Hf2SnC MAX phase was studied in PET-OMat-S (machine-learned potential), where its mean atomic volume equals 17.5 Å³/atom.
Within r2SCAN, LaLuCu2O6 [R32] is found to have a mean atomic volume of 11.0 Å³/atom.
TbPtC2 [#38] (-1% [100] uniaxial strain) was studied in PET-OMat-S (machine-learned potential), where its mean atomic volume equals 13.8 Å³/atom.
omega-phase Ti was studied in r2SCAN, where its mean atomic volume equals 17.0 Å³/atom. Experimentally, Ti (P63/mmc) has a volume of 17.66 Å³/atom (diffraction).
NbTiMoS6 [#156] ((0001)-plane biaxial strain: +1%) was studied in r²SCAN+D3(BJ), where its mean atomic volume equals 19.0 Å³/atom.
HfCuSiAs [P4/nmm] was studied in SOGGA, where its mean atomic volume equals 15.3 Å³/atom.
Within PBEsol, CuAl6 [#139] ((001)-plane biaxial strain: -2.25%) is found to have a mean atomic volume of 15.0 Å³/atom.
ScAgHfS4 [#74] (-1% [010] uniaxial strain) was studied in r2SCAN, where its mean atomic volume equals 21.8 Å³/atom.
Within PET-OMat-S (machine-learned potential), Ag3Cu3Sn2 [#160] (P = 6 GPa) is found to have a mean atomic volume of 16.1 Å³/atom.
Within PET-OMat-S (machine-learned potential), LuVO3 perovskite (P = 15 GPa) is found to have a mean atomic volume of 10.5 Å³/atom.
Within HSE06, Sc4AgCu2Zn [#166] is found to have a mean atomic volume of 18.5 Å³/atom.
TiVO4 [I-4m2] was studied in r2SCAN, where its mean atomic volume equals 11.1 Å³/atom.
Within r2SCAN, Ag2HfSeO6 [Fm-3m] is found to have a mean atomic volume of 11.4 Å³/atom.
Pd2Si5GeP4 [#1] was studied in PBEsol, where its mean atomic volume equals 17.1 Å³/atom.
Be2Zn3SSe4 [#119] was studied in PBEsol, where its mean atomic volume equals 19.5 Å³/atom.
C28H32CdO9 [C2] (at 1.5 GPa) was studied in r²SCAN+D3(BJ), where its mean atomic volume equals 8.4 Å³/atom. Experimentally, C28H32CdO9 (C2) at ambient pressure has a volume of 9.73 Å³/atom (295 K, diffraction).
C16H2Br2F10N4 [#2] (P = 2 GPa) was studied in rVV10, where its mean atomic volume equals 11.0 Å³/atom. When C16H2Br2F10N4 (P-1) at ambient pressure is measured, the volume is 12.45 Å³/atom (100 K, diffraction).
Within optPBE-vdW, Hg2ZnSTe2 [#119] is found to have a mean atomic volume of 31.5 Å³/atom.
MgAu5 [#189] was studied in PBEsol, where its mean atomic volume equals 17.0 Å³/atom.
Within HSE06, cubic GeTiO3 is found to have a mean atomic volume of 11.3 Å³/atom.
C2HgN2 [#122] (P = 2 GPa) was studied in r²SCAN+D3(BJ), where its mean atomic volume equals 17.8 Å³/atom. In experiments on C2HgN2 (I-42d) at ambient pressure, the volume is 20.64 Å³/atom (diffraction).
Within r2SCAN, Sc2Ni2O7 [#227] is found to have a mean atomic volume of 9.7 Å³/atom.
Within SevenNet-0 (machine-learned potential), Mn2AlB2 MAB phase [#65] is found to have a mean atomic volume of 9.1 Å³/atom. As measured, it has a volume of 9.35 Å³/atom (diffraction).
MgSnGeO5 [#15] was studied in PBEsol, where its mean atomic volume equals 11.9 Å³/atom.